First-principles data

Q: What does HISS give for C<sub>4</sub>H<sub>6</sub>Cl<sub>10</sub>Ge<sub>4</sub> (P-1)?
A: The calculated band gap E<sub>g</sub> is 6.0 eV.

Q: What does AM05 give for Bi<sub>4</sub>Ag<sub>3</sub>La<sub>3</sub> (I-43d)?
A: The calculated band gap E<sub>g</sub> is 0.5 eV.

Task: estimate the rMS-RPBEl result for ScGdSi (I4/mmm).
Answer: calculated band gap E<sub>g</sub> 0.0 eV

Task: estimate the MS-PBEl result for Al<sub>3</sub>Ir<sub>2</sub>PtCo<sub>2</sub> (Pmm2).
Answer: calculated band gap E<sub>g</sub> 0.0 eV

Task: estimate the HSE06 result for Cu<sub>3</sub>Ti<sub>2</sub> (P4/nmm) (under +1.12% shear between [100] and [001]).
Answer: calculated band gap E<sub>g</sub> 0.0 eV

Task: estimate the GW (G₀W₀@r²SCAN) result for barium hexafluorostannate (Fm-3m) (-0.8% (111) biaxial strain).
Answer: calculated band gap E<sub>g</sub> 10.5 eV

Q: What does HSE06 give for Zr3VO (Cmcm) (spins ferromagnetic)?
A: The calculated band gap E<sub>g</sub> is 0.0 eV.

Task: estimate the GLLB-SC result for scheelite-type SrMoO4 (I41/a) (at 16 GPa).
Answer: calculated band gap E<sub>g</sub> 6.1 eV

Task: estimate the HISS result for In<sub>3</sub>Y<sub>6</sub>O<sub>2</sub> (I4/mmm) (+0.8% (001) biaxial strain).
Answer: calculated band gap E<sub>g</sub> 0.0 eV

Q: What does rev-vdW-DF2 give for Ti2ZrSe5Te (P3m1) (-1.5% biaxial strain in the (0001) plane)?
A: The calculated band gap E<sub>g</sub> is 0.0 eV.

Task: estimate the DD-r²SCANH result for SnCl<sub>3</sub>Br (Pmn2<sub>1</sub>) (pressure: 1 GPa).
Answer: calculated band gap E<sub>g</sub> 5.9 eV

Q: What does revPBE0 give for ZnCd<sub>2</sub>Se<sub>3</sub> (P3m1)?
A: The calculated band gap E<sub>g</sub> is 2.4 eV.
In the lab, ZnCd2Se3 (alloy, P63mc) shows a band gap of 1.99 eV (295 K, photoluminescence).

Q: What does DSH give for delta-potassium hexafluoroaluminate (Fm-3m starting geometry)?
A: The calculated band gap E<sub>g</sub> is 12.9 eV.

Task: estimate the HSE06 result for YTaO4 (Cmc21) (-1.5% uniaxial strain along [001]).
Answer: calculated band gap E<sub>g</sub> 5.1 eV
Measurements on unstrained YTaO4 (phase not stated) find an optical gap of 5.1 eV (absorbance spectrum).

Task: estimate the evGW0@r²SCAN result for Rb2TeBr2Cl2I2 (C2/m) (-1.5% uniaxial strain along [010]).
Answer: calculated band gap E<sub>g</sub> 3.6 eV

Q: What does PBEsol give for HgAgRbS<sub>2</sub> (I-4m2)?
A: The calculated band gap E<sub>g</sub> is 0.2 eV.